DFT results

Formula; Space group; System; Theory; Remark; IP [eV]; measured
W4S3O5; Cm, no. 8; freestanding sheet, 2 ML; optB88-vdW; doubtful; 4.88; -
zirconia; -; thin film exposing the (001) face, thickness ~8 Å, Sn replacing the outermost Zr atoms; HSE06@PBE; -; 7.41; -
ε-gallium telluride; P-6m2, no. 187; freestanding sheet, number of layers: 1; HSE06; -; 5.72; GaTe (C2/m): ionisation energy 4.95 eV
cesium potassium sulfide (CsKS); F-43m, no. 216; (110) slab, d_slab = 5.5 Å; PBE+D3(BJ); -; 3.04; -
PtSe2; -; sheet; HSE06; -; 6.18; -
Ga4AlP5; R3m; (11-20) surface, 5.8 Å film; LDA; -; 5.49; -
Ge2SiN4(010) slab; P21/m, no. 11; d_slab = 4.6 Å; PBEsol; -; 5.97; -
SnGe3; P3m1; (11-20) surface, 4.2 Å film, hydrogen-capped; PBEsol; -; 5.34; -
gallium aluminum arsenide (Ga4AlAs5); I-4, no. 82; (100) slab, d_slab = 13.5 Å; PBEsol; -; 4.55; -
cadmium zinc telluride (CdZnTe2); Cm, no. 8; (010) slab, d_slab = 6.6 Å; r2SCAN; -; 5.47; -
cesium potassium selenide (CsKSe); F-43m, no. 216; (110) slab, d_slab = 11.3 Å; revTPSS; -; 3.25; -
titanium tin oxide (TiSnO4); I-4m2, no. 119; (100) slab, d_slab = 3.8 Å; r2SCAN; -; 8.05; -
Al2SeS; -; As substituting for S (As(S)) in a sheet, 1/8 substitution; HSE06@PBE; -; 5.99; -
β-germanium nitride(0001) slab; -; d_slab = 6.2 Å; LDA; -; 6.33; -
aluminum nitride; -; thin film exposing the (10-10) face, thickness ~14 Å, In replacing the outermost Al atoms; PW91; -; 4.74; -
sellaite (magnesium fluoride); -; (110) slab, d_slab = 13.1 Å; PBEsol; -; 8.93; -
InGaSeTe; P3m1; sheet, 1 layer; LDA; doubtful; 5.61; -
NaCl-type magnesium selenide(001) slab; -; d_slab = 10.9 Å; r2SCAN; -; 5.63; -
3R-molybdenum ditelluride; -; freestanding sheet, number of layers: 1; r2SCAN+rVV10; -; 5.08; MoTe2 (P63/mmc): ionisation energy 4.9 eV ((0001) face, photoemission)
rock-salt potassium chloride(001) slab; -; d_slab = 9.4 Å; PBE+D3; -; 6.24; KCl (Fm-3m): ionisation energy 8.6 eV (slow-electron absorption)
Hf2N2O(101) slab; I4/mmm, no. 139; d_slab = 3.7 Å; HSE06@PBE; -; 5.96; -
Ge2N2O(010) slab; Cmc21, no. 36; d_slab = 8.8 Å; PBE; -; 6.58; -
Bi4Sb2Te4S5; -; freestanding sheet; vdW-DF-C09; -; 5.50; -
magnesium cadmium telluride (MgCd2Te3); P3m1, no. 156; (11-20) slab, d_slab = 4.6 Å; PBE; -; 5.58; -